r2SCAN+U gives NaCdMoF6 (space group P-31c) a volume of 13.9 Å³/atom.
DFT-r2SCAN predicts that ordered Mg0.25Zn0.75Se (space group P-43m) has a volume of 23.6 Å³/atom.
DFT-r2SCAN gives Cs2AuO (space group Pnnm) a volume of 30.4 Å³/atom.
DFT-HSE06 predicts that Bi2HfO4F2 (space group I4/mmm) has a volume of 13.2 Å³/atom.
DFT-r2SCAN gives BiThUN2 (space group P4/nmm) a volume of 21.5 Å³/atom.
r2SCAN+U predicts that Li3CoMnO5 (space group C2/m) has a volume of 8.1 Å³/atom.
DFT-r2SCAN gives SrPt(CN)4 (space group I4_1/a) a volume of 16.6 Å³/atom.
DFT-PBE predicts that tetradymite-type Sb2Te2Se has a volume of 33.0 Å³/atom. Experimentally, it has a volume of 30.32 Å³/atom (302 K, diffraction).
r2SCAN+U predicts that Y2Mn7O10 (space group Pm) has a volume of 13.7 Å³/atom.
DFT-r2SCAN predicts that Y2CoGa8 (space group P4/mmm) has a volume of 17.7 Å³/atom.
r2SCAN+rVV10 predicts that KInSe2 (space group I-42d) has a volume of 31.5 Å³/atom. When KInSe2 (C2/c) is measured, the volume is 31.17 Å³/atom (diffraction).
DFT-PBE gives β-Pt2Si a volume of 14.9 Å³/atom. In experiments on Pt2Si (I4/mmm), the volume is 15.49 Å³/atom (diffraction).
DFT-r2SCAN gives Ruddlesden-Popper Sr2FeO4 a volume of 13.0 Å³/atom.
DFT-PBE predicts that elpasolite-type Rb2NaAlF6 (space group Fm-3m) has a volume of 15.1 Å³/atom.
DFT-r2SCAN gives Ta7Ni7B2P5 (space group Amm2) a volume of 12.2 Å³/atom.
DFT-r2SCAN gives LaCd3Bi3 (space group P6_3/mmc) a volume of 34.0 Å³/atom.
DFT-PBE predicts that Mg3Nb2O8 (space group R-3m) has a volume of 12.3 Å³/atom.
DFT-r2SCAN gives Sc2Rh5AgB2 (space group P4/mmm) a volume of 14.1 Å³/atom.
DFT-r2SCAN predicts that LaIr3 (space group R-3m) has a volume of 18.5 Å³/atom.
r2SCAN+rVV10 predicts that AgAuS (space group Pbcm) has a volume of 21.8 Å³/atom.
vdW-DF-cx gives K2PtSe2 (space group Immm) a volume of 26.6 Å³/atom.
DFT-PBE gives KBiP2S6 (space group P2_1) a volume of 26.2 Å³/atom. When it is measured, the volume is 24.25 Å³/atom (293 K, diffraction).
DFT-r2SCAN predicts that Ag3CrO4F (space group P-43m) has a volume of 14.2 Å³/atom.
r2SCAN+rVV10 predicts that KCaAs (space group P-6m2) has a volume of 35.7 Å³/atom.